DFT results

compound & symmetry & case & method & remark & result & experimental value \\
\hline
NiCu$_{2}$Li & P4/mmm, No. 123 & lattice parameters set to NiCu$_{2}$Zn values & r2SCAN & - & mean density of states in a window of roughly ±0.2 eV centred on E$_{F}$ 0.458 states/eV per atom; average v$_{F}$ 5.072 10⁵ m/s; maximum local spin moment 0.000 μB & - \\
SrPbHf$_{2}$O$_{6}$ & Fm-3m, No. 225 & - & SCAN & - & formation energy from the elements -3.3 eV/atom & - \\
SnSiO$_{4}$ & I-4m2, No. 119 & - & mBJ & - & electron effective mass 0.38 m_e & - \\
CuZnS$_{2}$ & P3m1, No. 156 & - & r2SCAN & - & formation energy from the elements -0.6 eV/atom & - \\
LaCoAl4 & Pmma & -1.6% uniaxial strain along [001] & CHGNet 0.3.0 (machine-learned potential) & - & volume per atom 18 Å^3/atom & unstrained LaCoAl4 (Pmma): volume = 18.40 Å³/atom (diffraction) \\
CaCdAsI & Pmm2 & at 1 GPa & r2SCAN & - & lattice parameter along the a axis 4.592 Å; b lattice parameter 4.829 Å; c lattice constant 6.681 Å; mass per unit volume 3.971 g/cm^3; nearest-neighbor distance averaged over all atoms 2.740 Å; mean bond length between the I site and its 4 nearest neighbours 3.144 Å & - \\
W$_{2}$MoCrN$_{4}$ & P-3m1, No. 164 & -3% axial strain along [0001] at fixed cross-section & PBEsol & doubtful & ΔE vs. the undeformed cell 22.67 meV/atom; axial stress under uniaxial loading (tensile positive) -26.50 GPa & - \\
Ag$_{3}$Au$_{3}$Bi$_{2}$ & Pm, No. 6 & at p = 1.5 GPa & LDA & - & mean density of states in a window of roughly ±0.2 eV centred on E$_{F}$ 0.351 states/eV per atom & - \\
Pb3Zn3S2Se4 & P4mm & - & PET-MAD-S 1.6 (machine-learned potential) & without LO-TO splitting & maximum zone-center phonon frequency (no LO-TO splitting) 336 cm⁻¹ & - \\
Ba$_{2}$OI$_{2}$ & Cmmm, No. 65 & - & RPBE & - & formation energy from the elements -2.2 eV/atom & - \\
LaBC & I4mm, No. 107 & - & PET-OMat-S (machine-learned potential) & - & lowest ω$_{opt}$(Γ) (< 0 if imaginary) 124.3 cm⁻¹ & - \\
AgInTe2 & R3m & -0.8% biaxial strain in the (11-20) plane & PBE & - & lattice parameter along the a axis 4.651 Å; c lattice constant 22.30 Å; mass per unit volume 5.654 g/cm^3; nearest-neighbor distance averaged over all atoms 2.796 Å; smallest first-neighbour distance of indium 2.761 Å; distance from indium to the furthest atom in its first coordination sphere 2.958 Å & unstrained AgInTe2 (chalcopyrite, I-42d): density = 6.05 g/cm³ (298 K) \\
BaMgS$_{2}$ & R-3m, No. 166 & - & PET-OMAD-S+D3(BJ) (machine-learned potential) & - & formation energy from the elements -1.8 eV/atom & - \\
ZrO$_{2}$ & P4$_{2}$/nmc, No. 137 & - & HSE06@PBE & - & computed direct band gap 6.206 eV & ZrO2 (tetragonal, P42/nmc): smallest direct gap = 5.87 eV (film, nanostructure, 5 nm layers in Al2O3 nanolaminate, Al2O3 absorption subtracted, optical transmission and reflection) \\
Cd$_{2}$BeSeTe$_{2}$ & P3m1, No. 156 & - & PBE & - & computed VBM–CBM gap 0.6 eV & - \\
WSTe & P-6m2, No. 187 & - & PBE+D3(BJ) & - & volume per atom 20 Å^3/atom & - \\